DFT results

Crystal  Symmetry  Case  Theory  Remark  Net magnetic moment [μB per atom]  experiment
Mn₂ZnSe₄  #227  uniaxial strain ε = +0.5% along [001]  PW91  -  1.1  -
FePd  #221  -  PBEsol  not the ground state  1.7  FePd (disordered fcc, Fm-3m): saturation moment per atom 1.5 μB (298 K, atomically disordered)
Sn₆CoMn₂Lu₃  #65  -  PBE  -  0.5  -
Ni  Fm-3m  -1% biaxial strain in the (111) plane  r²SCAN  -  0.7  unstrained Ni (fcc, Fm-3m): saturation moment per atom 0.61 μB (298 K)
RuWCN  Pmm2  -  PBEsol  -  0.1  -
CsVO2  P4/mmm  -  PBE  not the ground state  0.6  -
CrNiO₄  #63  -0.8% biaxial strain parallel to (001)  LDA  -  0.2  -
RuPbSe₄  #65  -  PBE  -  0.0  -
MnPC  #25  -  PBE  -  1.0  -
Sn₂Co₃S₂  #166  +0.5% biaxial strain parallel to (0001)  PBE  -  0.1  unstrained Sn2Co3S2 (R-3m): saturation moment per atom 0.1286 μB (single crystal, 2 K, SQUID magnetometry)
SnCrTe₃  #148  -  LDA  -  0.6  -
VBiAs₂Br₂  #25  -  optB88-vdW  -  0.0  -
V₃Zr₂C₂N₃  #107  in the unit cell of Zr₂Nb₃C₂N₃  r²SCAN  -  0.4  -
SnMn₃C  #221  -  vdW-DF2  -  0.6  saturation moment per atom 0.42 μB (perovskite, ferromagnetic, per Mn atom)
CuAl2-type Sn₂Fe  -  ferromagnetic order  WC  -  0.5  -
Cr₃HfSr₄O₁₂  #65  -  PBE+U  -  0.1  -
TaFeSr₂O₆  #123  +4.5% shear, axes [100] and [001]  PBEsol  -  0.3  -
FeCrAs₂  #164  -  r²SCAN  -  1.2  -
AsVSe4  P-6m2  -  optB88-vdW  -  0.2  -
RuMgO₃  #148  in the unit cell of MgFeO₃  PBE  -  0.1  -
Mn₃CrAg₂O₈  #166  -  r²SCAN  -  0.9  -
CoMo  #123  -  PBE  -  0.7  -
Sn₆Mn₆Y  #191  -  r²SCAN  -  1.1  -
AuNiMn₂Sb₂  #160  -  WC  -  1.5  -